Simulation summary

- monoclinic C10H2I2O2S2 [C2/c, monoclinic]: DD-r2SCANH calculated Eg (direct) 2.105 eV
- tetragonal LaVO4 [I41/amd]: HSE06 calculated Eg (direct) 4.679 eV
- tetragonal Pb2ZrO2Se2 [I4/mmm, tetragonal]: LDA calculated Eg (direct) 1.586 eV
- ZnTiF6 [Fm-3m], at 12 GPa: GW (G0W0 from r2SCAN) calculated Eg (direct) 8.523 eV
- tetragonal CuIn3As2Se2 [P-4m2, tetragonal]: PBE0 calculated Eg (direct) 1.103 eV
- monoclinic strontium molybdenum oxide (Sr3MoO6) [C2/m, monoclinic], pressure: 10 GPa: CAM-B3LYP calculated Eg (direct) 7.172 eV, median optical excitation energy 13.04 eV
- tetragonal sodium lead gallium oxide (NaPb2GaO4) [I-42m, tetragonal]: HSE12 calculated Eg (direct) 2.361 eV
- monoclinic Lu2OS2 [P2_1/c, monoclinic], pressure: 10 GPa: SOGGA calculated Eg (direct) 2.386 eV
- Sr3TiPbO7 [I4mm]: HSEsol calculated Eg (direct) 3.522 eV, direction-averaged hole mass mh (harmonic mean) 0.505 m_0
- monoclinic ordered Rb0.5Li1.5S [C2/m, monoclinic]: TPSSh calculated Eg (direct) 4.114 eV
- monoclinic platinum palladium sulfide (Pt5PdS12) [C2/m, monoclinic]: vdW-DF-C09 calculated Eg (direct) 0.732 eV
- rhombohedral cesium rubidium silver arsenide (CsRb2Ag3As2) [R-3m, rhombohedral], (0001) plane strained biaxially by -4.5%: DD-RSH-CAM calculated Eg (direct) 2.062 eV
- SrMgYTaO6 [F-43m]: B3LYP calculated Eg (direct) 4.959 eV
- trigonal strontium silver telluride (SrAg2Te2) [P-3m1, trigonal]: GW (G0W0 from r2SCAN) calculated Eg (direct) 1.798 eV
- tetragonal Na2I3BrF2 [I4mm, tetragonal]: HISS calculated Eg (direct) 2.637 eV, direction-averaged hole mass mh (harmonic mean) 0.959 m_0
- monoclinic SiSSe [P2_1/c, monoclinic], uniaxial strain ∥ [001]: +2%, transverse dimensions constant: LC-ωPBE calculated Eg (direct) 8.969 eV, median optical excitation energy 13.07 eV
- monoclinic AsS2 [C2/m, monoclinic]: GW (G0W0 from r2SCAN) calculated Eg (direct) 2.218 eV
- orthorhombic GeS [Pnma, orthorhombic], +3.6% shear, axes [100] and [010]: HSE06 calculated Eg (direct) 1.711 eV; vs measured: unstrained GeS (Pnma): smallest direct gap = 1.6 eV (single crystal, room-temperature absorption)
- triclinic NaC9H7O7 [P-1, triclinic]: LDA calculated Eg (direct) 3.245 eV
- orthorhombic lead iodide (PbI2) [Pnma, orthorhombic]: DD-r2SCANH calculated Eg (direct) 3.508 eV; vs measured: PbI2 (hexagonal, P-3m1): band gap = 2.32 eV (298 K)
- trigonal SnGeSSe3 [P3m1, trigonal], (0001) plane strained biaxially by +0.8%: HSE06+D3 calculated Eg (direct) 1.110 eV, strain energy per atom 1.341 meV/atom, mean biaxial stress (tension positive) 1.131 GPa
- monoclinic TaNO [C2/m, monoclinic]: HSE06 calculated Eg (direct) 3.595 eV; vs measured: smallest direct gap = 2.59 eV (powder, optical)
- trigonal bismuth sulfide (Bi2S3) [P31c, trigonal], (0001) plane strained biaxially by -1.6%: MN12-SX calculated Eg (direct) 1.694 eV; vs measured: Bi2S3 (Pnma): smallest direct gap = 1.7 eV (electrodeposited film)
- rhombohedral Ti3Si4C7 [R3m, rhombohedral], (0001) plane strained biaxially by +0.8%: PBEsol calculated Eg (direct) 1.175 eV
- Mg4ZnS5 [R3m], +1.5% uniaxial strain along [11-20], other dimensions held: GW (G0W0 from r2SCAN) calculated Eg (direct) 4.366 eV
- orthorhombic lead magnesium sulfide (Pb3MgS4) [Pmn2_1, orthorhombic]: HSE06 calculated Eg (direct) 1.336 eV
- orthorhombic ordered In0.25Ga0.75N [Pmm2, orthorhombic]: PBEsol+D3(BJ) calculated Eg (direct) 0.874 eV; vs measured: In0.25Ga0.75N (alloy, wurtzite, P63mc): band gap = 2.71 eV (film, spectroscopic ellipsometry)
- 36H-SiC, (0001) plane strained biaxially by +0.5%: optB86b-vdW calculated Eg (direct) 2.971 eV; vs measured: unstrained SiC (3C, F-43m): smallest direct gap = 6.0 eV (298 K)
- tetragonal MgGa2SiN4 [I-42m, tetragonal]: DSH calculated Eg (direct) 4.918 eV
- tetragonal Cs2TeO2F4 [I4/mmm, tetragonal], pressure: 2 GPa: B3PW91 calculated Eg (direct) 5.622 eV
- tetragonal Cd5OTe4 [I-4m2, tetragonal]: mTASK calculated Eg (direct) 1.638 eV
- monoclinic ZrHfSe2Te2 [P2/m, monoclinic], uniaxially strained by -1.5% along [100]: HISS calculated Eg (direct) 0.602 eV